double perovskite MnNiO6Pr2 was studied in r²SCAN+U (remark: 4f moments left out), where its largest site-resolved magnetic moment equals 2.74 μB, its μ_0M_s equals 0.50 T and its energy change from FM to the most stable non-FM ordering equals 29 meV per magnetic atom. Measurements on it find a saturation moment per atom of 0.495 μB (monoclinic double perovskite, ceramic, 10 K, SQUID magnetometry).
Within DFT (r2SCAN), orthorhombic Li3N4Ni4Sr3 (Immm, orthorhombic) (remark: the magnetic order is undecided) is found to have a largest site-resolved magnetic moment of 0.12 μB, a μ_0M_s of 0.03 T, a magnitude of the spin polarization at the Fermi level of 17 % and an energy change from FM to the most stable non-FM ordering of -6 meV per magnetic atom.
monoclinic IrK4O4 (C2/m, monoclinic) was studied in DFT (r2SCAN), where its largest site-resolved magnetic moment equals 1.17 μB, its μ_0M_s equals 0.00 T and its energy change from FM to the most stable non-FM ordering equals -2 meV per magnetic atom.
tetragonal In3MgSc4 (I4/mmm, tetragonal) was studied in r²SCAN+rVV10, where its largest site-resolved magnetic moment equals 0.33 μB, its μ_0M_s equals 0.00 T and its magnitude of the spin polarization at the Fermi level equals 0.00 %.